Ni2PAs in C2/m, No. 12 by PBEsol → volume 13.0 Å³/atom
zinc-blende ZnS by PBEsol → volume 19.2 Å³/atom; vs experiment: volume 19.84 Å³/atom (diffraction)